cinnabar-phase cadmium telluride, biaxial ε∥ = -1.5%, (0001) plane / DFT (PBE) / strain perpendicular to the (0001) plane 1.466 %
AgCuSn (I4mm), external pressure of 16 GPa / DFT (r2SCAN) / lattice parameter along the a axis 3.367 Å / cell parameter along the c axis 8.277 Å / theoretical density 10.27 g/cm³ / avg. NN distance rNN 2.680 Å
cubic SrZrO3 (Pm-3m) / DFT (r2SCAN) / volume per atom 14.2 A^3/atom [observed: SrZrO3 (Pnma): volume = 13.79 Å³/atom (diffraction)]
HfMoS4, two-dimensional structure / PBE+SOC / E_vac − EF 6.19 eV
GaY2N3 (P3m1) / PET-OMAD-S (machine-learned potential) / arithmetic mean of the Voigt and Reuss shear moduli 31.53 GPa / Hill Young's modulus EH 87.09 GPa / single-crystal elastic constant C11 166.4 GPa / single-crystal elastic constant C12 117.1 GPa / single-crystal elastic constant C13 103.3 GPa / single-crystal elastic constant C33 134.8 GPa
LiAs (lithium monoarsenide) (P4/mmm) / PET-OMAD-S (machine-learned potential) / arithmetic mean of the Voigt and Reuss shear moduli 21.03 GPa / Hill Young's modulus EH 56.41 GPa / single-crystal elastic constant C11 134.0 GPa / single-crystal elastic constant C12 33.48 GPa / single-crystal elastic constant C13 30.40 GPa / single-crystal elastic constant C33 87.02 GPa
Mn2NiMgAl4 (Pmmm) / DFT (PBEsol) / net magnetic moment μ 0.55 μ_B/atom
Y6CoBr10 (P-1), -1% axial strain in the [100] direction / DFT (PBE) (remark: doubtful: the cells may differ in a second way, such as a distortion that only some of them made, so their differences needn't come from the stated change) / maximum spin magnetic moment on a single atom 0.091 μB
PtSi (platinum silicide) (P6_3mc) / DFT (r2SCAN) / density of states N(E) averaged over approximately EF ± 0.2 eV 0.303 states/eV per atom / average Fermi velocity 9.796 10⁵ m/s
VNbO4 (Cmmm) / DFT (r2SCAN) / maximum spin magnetic moment on a single atom 1.794 μB
MoO2 (molybdenum dioxide) (P4_2/mnm), in the VO2 lattice / DFT (LDA) / density of states N(E) averaged over approximately EF ± 0.2 eV 0.392 states/eV per atom
VIr2NbO8 (Pm) / DFT (PBEsol) / volume per atom 10.7 A^3/atom
Ba3ZrSn2O9 (P4/mmm), [001] axis strained by +1%, remaining dimensions unchanged / DFT (PBEsol) / E_strain 1.118 meV per atom / uniaxial tensile stress (negative in compression) 2.812 GPa
CaPd2Si2 (I4/mmm) / SevenNet-l3i5 (machine-learned potential) (remark: without LO-TO splitting) / top zone-centre optical mode 378 1/cm
Ti3Nb3Al2C4 (P3m1), biaxial ε∥ = +1.5%, (0001) plane / DFT (PBEsol) / lattice parameter along the a axis 3.122 Å / cell parameter along the c axis 18.45 Å / theoretical density 5.590 g/cm³ / avg. NN distance rNN 2.261 Å / smallest first-neighbour distance of niobium 2.143 Å / maximum first-shell Nb–neighbour separation r_max 2.150 Å
TaMoC2 (P-3m1) / revTPSS / density of states N(E) averaged over approximately EF ± 0.2 eV 0.556 states/eV per atom / average Fermi velocity 3.952 10⁵ m/s
TaMoS2Se2 (P3m1), +3% biaxial strain parallel to (0001), zero out-of-plane strain / rev-vdW-DF2 (remark: doubtful: the average over energy may be far from the value at the Fermi level itself, and can even change the other way) / density of states N(E) averaged over approximately EF ± 0.4 eV 0.380 states/eV per atom
In2Te3 (indium(III) telluride), two-dimensional structure / HSE06+D3(BJ) / computed minimum direct band gap 1.441 eV
CaSn (Cmcm), [001] axis strained by +2%, remaining dimensions unchanged / DFT (PBE) (remark: doubtful) / average Fermi velocity 3.930 10⁵ m/s
NaBrF (I4/mmm) / SevenNet-l3i5 (machine-learned potential) (remark: without LO-TO splitting) / top zone-centre optical mode 311 1/cm
ordered In1.5Ga0.5O3 (R3), biaxial ε∥ = +2.4%, (0001) plane / r2SCAN+D3(BJ) / E_strain 15.62 meV per atom / average in-plane normal stress (+ tensile, − compressive) 8.622 GPa
GaN (gallium nitride), two-dimensional structure / DFT (PBE) / E_vac − E_VBM 5.30 eV
antiperovskite Sc3InC / AM05 / volume per atom 18.3 A^3/atom
ordered Sn0.5Ge0.5O2 (Cmmm), [010] axis strained by +1.5%, remaining dimensions unchanged / DFT (PBE) (remark: without LO-TO splitting) / top zone-centre optical mode 727 1/cm